| compound | symmetry | case | functional | remark | result | observed |
|---|---|---|---|---|---|---|
| wurtzite InP | P63mc | Bi substituting for In, 1 in 24 | GW (G₀W₀@r2SCAN) | - | calculated widest band gap in the vicinity of the Fermi level 0.863 eV; calculated ε(lowest unoccupied) − ε(highest occupied) 0.863 eV | InP (P63mc): band gap 1.42 eV (nanostructure, 300 K, photoluminescence) |
| MgPSe₃ | - | Si incorporated on the P sublattice (SiP) in a sheet, 12.5% Si | hybrid DFT (HSE06) | doubtful | M_tot per cell 1 Bohr magnetons | - |
| Rb₂KAs | P6₃/mmc | (0001) slab, 10.7 Å film | DFT (r2SCAN) | - | surface energy 0.2 J m-2 | - |
| SrCu3O4 | P4/mmm | neutral Sr interstitial, 32-atom cell, from the pure elements | DFT-PBEsol | - | defect formation energy -3.3 eV | - |
| Co2MgSi | Immm | - | PBEsol+DMFT | - | largest local d moment surviving at long times in the paramagnet 0.150 Bohr magnetons; maximum equal-time d-shell moment 1.307 Bohr magnetons; quasiparticle mass enhancement factor m*/mb 1.410 | - |
| Ca3SiO | Imma | In substituting for Ca (11-fold site), 1 in 18 | r2SCAN+D4 | doubtful | M_tot per cell 0.974 Bohr magnetons | - |
| K₂Te₃ | Pnma | - | hybrid DFT (HSE06) | - | calculated widest band gap in the vicinity of the Fermi level 1.332 eV; calculated ε(lowest unoccupied) − ε(highest occupied) 1.332 eV | - |
| ordered Ga₀.₅Al₀.₅P₀.₇₅As₀.₂₅ | P3m1 | (112̄0) slab, 5.8 Å film | r2SCAN+D4 | - | E_vac − E_VBM 5.9 eV | - |
| Mg₄Ag₃ | I4/mmm | - | DFT (r2SCAN) | - | a 3.333 Å; unit-cell parameter c 23.45 Å; theoretical density 5.363 g cm⁻³; mean nearest-neighbour (NN) spacing 2.844 Å; shortest interatomic contact 2.828 Å | - |
| BaMo₂F₈ | Immm | neutral Cu interstitial (Cuᵢ), 33-atom cell | DFT (r2SCAN) | not the ground state | M_tot per cell 19 Bohr magnetons; maximum atom-resolved spin moment 2.285 Bohr magnetons | - |
| Hf₂PtSe₄Te₂ | Cm | 2D sheet, 2 layers | SCAN | doubtful | E_vac − E_VBM 4.9 eV | - |
| WTi2IrO8 | Cmm2 | F substituting for O (site 2 of 4), 3.12% F | DFT (r2SCAN) | - | mean density of states in a window of roughly ±0.4 eV centred on EF 0.295 states/eV per atom | - |
| D019 WIr₃ | - | Al incorporated on the W sublattice (AlW), 1 in 6 | DFT-PBEsol | - | mean density of states in a window of roughly ±0.4 eV centred on EF 0.444 states/eV per atom | - |
| Sc4PdZnAl2 | R-3m | neutral Al vacancy, 32-atom cell, from the pure elements | optB88-vdW | doubtful: it includes the strain energy of another functional's geometry | defect formation energy 1.5 eV | - |
| Ba₂PtSi | Amm2 | (010) slab, 7.5 Å film | DFT-PBEsol | - | vacuum work function 3.0 eV | - |
| GaAl₃BAs₅ | Imm2 | - | hybrid DFT (HSE06) | - | a 3.863 Å; unit-cell parameter b 3.864 Å; unit-cell parameter c 28.00 Å; theoretical density 4.261 g cm⁻³; mean nearest-neighbour (NN) spacing 2.366 Å; shortest interatomic contact 2.233 Å | - |
| Hf₃NbRh₁₂ | Im3̄m | - | DFT-PBEsol | - | E_f -0.7 eV/atom | - |
| Y₂ScGa₆ | P6/mmm | (101̄0) slab, 6.3 Å film | HISS | - | vacuum work function 4.5 eV | - |
| Sr₂AuCu | P2₁/m | (010) slab, 8.9 Å film | HSEsol+SOC | doubtful: it includes the strain energy of another functional's geometry | surface energy 0.6 J m-2 | - |
| YHfGe | P4/nmm | neutral Y-on-Hf antisite, 24-atom cell, from the pure elements | DFT-PBEsol | - | defect formation energy 0.5 eV | - |
| RuPt₂CuAl₈ | P422 | - | hybrid DFT (HSE06) | - | mean density of states in a window of roughly ±0.4 eV centred on EF 0.344 states/eV per atom | - |
| Au₅Ag₄ | I4/mmm | neutral Ag vacancy defect (VAg), 27-atom cell | hybrid DFT (HSE06) | - | mean density of states in a window of roughly ±0.4 eV centred on EF 0.221 states/eV per atom | - |
| NbCuSe₂ | P6₃mc | (112̄0) slab, 5.3 Å film | DFT-PBEsol | - | surface energy 0.9 J m-2 | - |
| CoPd₂ | I4/mmm | - | MEAM (force field) | - | elastic modulus C44 119.2 GPa; polycrystalline Poisson's ratio ν (Hill average) 0.336; speed of sound (longitudinal, polycrystalline) 5.846 km/s; polycrystalline transverse sound velocity 2.908 km/s; θD^el 408.1 K | - |